Ni [No. 225] by DFT (PBE) -> near-Fermi-level density of states (DOS, window half-width ≈ 0.2 eV) 1.699 states/eV per atom, avg. Fermi velocity vF 2.813 10⁵ m/s, spin polarization near EF -79.57 %, maximum site-projected spin moment 0.673 μB, GH 94.81 GPa, Hill-averaged Young's modulus 244.7 GPa [experimental value: ordered moment = 0.6 μB (for Ni, reduced to saturation at 0 K), shear modulus = 76 GPa (typical value), Young's modulus = 210 GPa (298 K)]
TaMnGe4 [No. 12] by DFT (PBE) -> near-Fermi-level density of states (DOS, window half-width ≈ 0.2 eV) 0.399 states/eV per atom, spin polarization near EF 10.55 %, maximum site-projected spin moment 1.484 μB